DFT results

Tl3InZr2O10 [P-1, #2] was studied in r2SCAN, where its bulk modulus equals 146 GPa. Sc2Fe2RuAl (001) [Cmcm, #63] was studied in r2SCAN, where its surface energy equals 2.02 J/m2. Within r2SCAN+U, CrVO4 [Imma, #74] is found to have a bulk modulus of 150 GPa. Experiment gives CrVO4 (CrVO4-type, Cmcm) a bulk modulus of 63 GPa. MgBeTe2 [I-42d, #122] was studied in HSE06, where its calculated direct band gap equals 2.90 eV and its calculated band gap including spin-orbit coupling equals 2.62 eV. NaAlGe2P4 [Pc, #7] was studied in r2SCAN, where its magnetization M equals 0.00 μB/atom. CeIr3B (001) [Cm, #8] was studied in r2SCAN (remark: on the Ir side of (001), next to Ir), where its r2SCAN activation energy for N2 dissociation from the gas phase equals 2.37 eV, its dissociation barrier of adsorbed N2 (r2SCAN) equals 3.12 eV and its r2SCAN transition-state energy for N2 dissociation equals 2.370 eV. Within r2SCAN+rVV10, Sr2BeAs2 [Ibam, #72] is found to have a bulk modulus of 52 GPa. Zr15WO9N16 [R3, #146] was studied in r2SCAN, where its bulk modulus equals 179 GPa. Within r2SCANh, BaPdSe [Cmcm] is found to have an E_form of -1.47 eV atom⁻¹. Tl23Hg(P2O7)6 [P1] was studied in r2SCAN, where its E_form equals -1.77 eV atom⁻¹. LiGdSi2N4 (100) [I-4, #82] was studied in r2SCAN, where its surface energy equals 2.08 J/m2. rhombohedral LaOF was studied in r2SCAN+U, at the ground state's structure, where its estimated EC − E_5d(Ce³⁺) equals 0.31 eV. Within r2SCANh, Ag23CdCAs7S32 [P1] is found to have a magnetization M of 0.00 μB/atom. PtTa2O7 [C2/c, #15] was studied in r2SCAN, where its average volume per atom equals 11.6 Å³ per atom. Within HSE06, CdAl2Te4 [Pmn2_1, #31] is found to have a calculated E_gap of 2.12 eV. MgAl3GeAsTe2 [P2_1, #4] was studied in a search for surface states (r2SCAN), where its calculated total in-gap energy width of surface states equals 0.17 eV, its calculated intrusion of filled surface bands into the bulk gap equals 0.04 eV and its calculated intrusion of empty surface bands into the bulk gap equals 0.13 eV. Li2CdSiTe2S2 [C2] was studied in HSE06, where its calculated direct band gap equals 2.71 eV and its calculated band gap including spin-orbit coupling equals 2.56 eV. K4Mn15S21 [C2/m, #12] was studied in r2SCAN, where its E_form equals -1.05 eV atom⁻¹. Within r2SCAN+rVV10, a neutral Au vacancy defect in Th3Sc3Zr4Pt7Au3Pb7Sn3 [R3m, #160] is found to have a ΔM_tot per vacancy of 0.00 Bohr magnetons. Zr3Nb3CN5 [P4mm, #99] was studied in r2SCAN, where its bulk modulus equals 278 GPa. Mg5Zn2O7 [R-3m, #166] was studied in DD-r2SCANH with spin-orbit coupling, where its calculated E_gap equals 6.75 eV. Within the study of a defect (r2SCAN, against HSE06's band edges), Pd vacancy in HoPdSb [F-43m] is found to have an E_form (mid-gap Fermi level, growth conditions favoring the defect) of 0.35 eV. AuAlF8 [P2_1, #4] was studied in r2SCAN+rVV10, where its theoretical density equals 5.03 g/cm3, its energy above the lowest-energy combination of other phases equals 10 meV per atom and its crystal binding energy relative to isolated atoms equals 3.60 eV atom⁻¹. LiMgScTe3 [P6_322, #182] was studied in r2SCAN+rVV10, where its average volume per atom equals 25.4 Å³ per atom. CaPbTe2 [I41/amd] was studied in r2SCAN+rVV10, where its bulk modulus equals 43 GPa. Within r2SCAN, Li2WO4(II) is found to have an EST (electron) of 0.87 eV, a self-trapped electron level depth of 2.05 eV and an energy level below the CBM of an electron self-trapped on W of 2.05 eV. Within HSE06+D3, Cu3SbSe3 [Pnma] is found to have a calculated direct band gap of 1.67 eV, a calculated band gap including spin-orbit coupling of 1.32 eV, a theoretical density of 6.65 g/cm3 and an energy above the lowest-energy combination of other phases of 5 meV per atom. In experiments on Cu3SbSe3 (Pnma), the optical gap is 0.95 eV (roughly, from a Tauc plot for an indirect gap, at room temperature, by optical absorption, on a powder). NaSr5Ir4O18 [P1, #1] was studied in r2SCAN, where its max. atomic moment equals 0.95 Bohr magnetons, its net magnetization equals 0.00 T and its energy by which FM order is favored over the best competing order equals -49.7 meV per magnetic atom. BaMg3HgTe5 [P2_13, #198] was studied in r2SCAN+rVV10, where its E_form equals -1.02 eV atom⁻¹. Within r2SCAN, Zr3In [Pm-3n, #223] is found to have a bulk modulus of 101 GPa. NaTaO3 (01-12) [R-3c, #167] was studied in r2SCAN, where its surface energy equals 1.07 J/m2. Within the study of doping limits (r2SCAN, against HSE06's band edges), TeO3 [R-3c] is found to have a Fermi-level limit for hole doping, measured upward from the top of the valence band of 1.11 eV and an EC − EF at the n-type doping limit of -2.06 eV.